When a two-dimensional crystal of ordered H2Mg0.5Cd0.5O2 (+1% equibiaxial in-plane strain) is calculated with PBE, the electron affinity is 1.43 eV.
We ran revTPSS on hexagonal FeSe ((0001) in-plane biaxial strain of +1.5%, no out-of-plane cell relaxation) and found that its calculated bandgap energy is 0.00 eV.
We ran MEAM (force field) on Fe4Co3Ni [Im-3m, #229] (uniaxially strained by -2% along [111]) and found that its strain energy is 5.657 meV per atom and its axial stress under uniaxial loading (tensile positive) is -8.033 GPa.
When Zn5Sn [R32, #155] is calculated with PBE, the unit-cell parameter a is 4.622 Å, the unit-cell parameter c is 18.14 Å, the mass per unit volume is 6.612 g/cm3 and the mean nearest-neighbor separation is 2.681 Å.
When NbC [P-6m2, #187] is calculated with PBE+SOC, the electronic density of states near the Fermi level (within about 0.2 eV) is 0.830 states/eV per atom and the average band velocity magnitude at E_F is 3.568 10⁵ m/s.
When ordered In0.4Ga0.2Al0.4Sb [R3m, #160] (uniaxially strained by +1% along [1-100]) is calculated with PBE, the strain energy is 0.566 meV per atom and the axial stress under uniaxial loading (tensile positive) is 0.598 GPa.
We ran PET-OMAD-S (machine-learned potential) on ScBiO2Te [I4mm] (remark: without LO-TO splitting) and found that its maximum zone-center phonon frequency (no LO-TO splitting) is 466 cm-1.
When a sheet of HfNbSe4 (+1% uniaxial strain in its plane, at right angles to a shortest lattice vector, other dimensions held) is calculated with PBEsol (remark: doubtful), the electronic density of states near the Fermi level (within about 0.2 eV) is 0.429 states/eV per atom.
When ordered Hf0.2Zr0.4Ti0.4N [R-3m, #166] is calculated with PBEsol, the formation energy is -1.93 eV/atom.
When BaSrPb2O6 [P4mm] is calculated with PBEsol, the atomic volume is 15.5 Å3/atom.
We ran LDA on WTiS3Se [P3m1, #156] (4.5 GPa) and found that its calculated bandgap energy is 0.00 eV.
We ran GW (G₀W₀@PBE) on t-ZrO2 and found that its calculated lowest direct bandgap is 5.654 eV. In the lab, ZrO2 (tetragonal, P42/nmc) shows a smallest direct gap of 5.87 eV (film, nanostructure, 5 nm layers in Al2O3 nanolaminate, Al2O3 absorption subtracted, optical transmission and reflection).
We ran MACE-MPA-0 (machine-learned potential) on SrBi2O6 [P-31m, #162] (remark: without LO-TO splitting) and found that its maximum zone-center phonon frequency (no LO-TO splitting) is 578 cm-1.
We ran PBE on ordered HfSn0.5Ge0.5O4 [Immm, #71] and found that its hole conductivity effective mass (directional harmonic mean) is 1.691 m_e.
When ordered Hf0.5Zr0.5SeTe [P2/m, #10] is calculated with PET-OMAD-S (machine-learned potential) (remark: doubtful: it includes the strain energy of another functional's geometry), the formation energy is -1.09 eV/atom.
When Al2GaP3 [Imm2, #44] is calculated with PBEsol (remark: doubtful), the effective mass of electrons is 0.33 m_e.
We ran PBEsol on Hf3SiO8 [Pmm2, #25] (in the Hf3TiO8 lattice) and found that its effective mass of electrons is 0.49 m_e.
When Pt2PdNiGe4 [Pm, #6] (1.5 GPa) is calculated with PET-OMat-S (machine-learned potential), the atomic volume is 15.9 Å3/atom.
When ZnScAlO4 [Imma, #74] (in the ZnGaAlO4 lattice) is calculated with HSE06, the calculated lowest direct bandgap is 5.715 eV.
When K3BiSbCl9 [P3m1, #156] is calculated with HSE06@PBE, the calculated lowest direct bandgap is 3.593 eV.
When ordered Ge0.25Si0.75O2 [C2, #5] (biaxial ε_∥ = -2.25%, (001) plane) is calculated with PBE0@PBE, the calculated lowest direct bandgap is 7.564 eV.
We ran PBE0 on wurtzite GaP [P63mc] and found that its calculated lowest direct bandgap is 2.901 eV. Measurements on GaP (P63mc) find a band gap of 2.19 eV (nanostructure, film, 10 K, photoluminescence excitation).
When VTaO4 [P-4m2] (at 2.5 GPa) is calculated with r2SCAN+rVV10, the net magnetic moment μ is 0.33 μ_B/atom.
We ran PBEsol on Ga2NP [P3m1, #156] ((0001) in-plane biaxial strain of +3%, no out-of-plane cell relaxation) and found that its mean nearest-neighbor separation is 2.111 Å, its shortest P nearest-neighbour distance is 2.282 Å and its first-shell P bond distance (max.) is 2.393 Å.
When RuSi2 [Fm-3m, #225] (in the CoSi2 lattice) is calculated with PBE, the electronic density of states near the Fermi level (within about 0.2 eV) is 0.603 states/eV per atom and the average band velocity magnitude at E_F is 6.499 10⁵ m/s.
We ran LDA on CuSb2Au [Cmmm] (on the lattice of AgSb2Au) and found that its electronic density of states near the Fermi level (within about 0.2 eV) is 0.406 states/eV per atom and its average band velocity magnitude at E_F is 11.61 10⁵ m/s.
When Zn8S7Se [Pm] is calculated with PBE+D3(BJ), the calculated lowest direct bandgap is 1.784 eV.
When Ag2Se [Fm-3m, #225] (biaxial ε_∥ = -1.2%, (001) plane) is calculated with PBE, the lowest zone-center optical phonon frequency (negative if imaginary) is 25.31 cm-1.
We ran PBE+D3 on ordered HgS0.6Se0.2Te0.2 [R3m, #160] ((0001) in-plane biaxial strain of -4.5%, no out-of-plane cell relaxation) and found that its strain energy is 48.50 meV per atom and its average in-plane stress (tensile positive) is -6.718 GPa.
When Tl3NbS2Se2 [Fmm2] (-2.4% biaxial strain in the (001) plane) is calculated with PET-MAD-S 1.6 (machine-learned potential), the strain energy is 5.372 meV per atom and the average in-plane stress (tensile positive) is -1.223 GPa.
When hcp Ag (hcp (A3) input geometry) is calculated with SCAN (remark: doubtful), the average band velocity magnitude at E_F is 13.33 10⁵ m/s.
When KHgAs3O6 [R3] is calculated with PBEsol, the bulk modulus K is 29 GPa.